Al4PdPt6Y (space group I-4m2, tetragonal)
functional: r²SCAN
mean atomic volume: 15.3 Å³/atom

HfPZn (space group R-3m, rhombohedral)
functional: r2SCAN+rVV10
mean atomic volume: 17.3 Å³/atom

GeO12Pr2PtRu2 (space group P312, trigonal)
functional: r2SCAN+rVV10
mean atomic volume: 13.0 Å³/atom

Bi3NbO5 (space group Pca21, orthorhombic)
functional: r2SCAN+rVV10
mean atomic volume: 17.9 Å³/atom

Cu2Ge2RhSi2Ti2 (space group Pnma, orthorhombic)
functional: r²SCAN
mean atomic volume: 14.2 Å³/atom

HgLu2O6Si (space group C2/c, monoclinic)
functional: r2SCAN+rVV10
mean atomic volume: 13.3 Å³/atom

Nb5Si2 (space group Cmmm, orthorhombic)
functional: r²SCAN
mean atomic volume: 16.9 Å³/atom

Cu5Ti6Ta6O29(OH) (space group P1)
functional: r²SCAN
mean atomic volume: 13.7 Å³/atom

C40F37In23 (space group P1, triclinic)
functional: r2SCAN+rVV10
mean atomic volume: 14.5 Å³/atom

F3IMn2 (space group Pc, monoclinic)
functional: r2SCAN+U
mean atomic volume: 20.1 Å³/atom

P2RhW3 (space group P42/mmc, tetragonal)
functional: r2SCAN+rVV10
mean atomic volume: 14.7 Å³/atom

As3SbZn2 (space group P21/c, monoclinic), spin polarization neglected
functional: r2SCAN+rVV10
mean atomic volume: 24.8 Å³/atom

Ga3Bi5 (space group C2/m)
functional: r2SCAN+rVV10
mean atomic volume: 29.5 Å³/atom

O3SScTa (space group Pmmm, orthorhombic)
functional: r2SCAN+rVV10
mean atomic volume: 13.9 Å³/atom

ClCuHgP (space group C2/m, monoclinic)
functional: r2SCAN+rVV10
mean atomic volume: 22.1 Å³/atom

HoCoFeCl7 (space group C2)
functional: r2SCAN+U+rVV10
mean atomic volume: 22.6 Å³/atom

Hf2NiO6Sr (space group Pm, monoclinic)
functional: r2SCAN+U
mean atomic volume: 13.0 Å³/atom

As2S5Si (space group P21/c, monoclinic)
functional: r²SCAN
mean atomic volume: 25.9 Å³/atom

Ir2O6Ti (space group Pmn21, orthorhombic)
functional: r²SCAN
mean atomic volume: 10.6 Å³/atom

I2Te2Th (space group C2/m, monoclinic)
functional: r2SCAN+rVV10
mean atomic volume: 40.1 Å³/atom
expt.: volume = 39.44 Å³/atom (diffraction)

Bi4NiScZn3 (space group P21/m, monoclinic)
functional: r2SCAN+rVV10
mean atomic volume: 23.0 Å³/atom

BiO5ScSn (space group Cc, monoclinic)
functional: r2SCAN+rVV10
mean atomic volume: 13.2 Å³/atom

Mg3N2Se2V (space group Pc, monoclinic)
functional: r2SCAN+rVV10
mean atomic volume: 16.2 Å³/atom

Al6Ga3H4MnO24Rb10 (space group P1, triclinic)
functional: r2SCAN+rVV10
mean atomic volume: 14.8 Å³/atom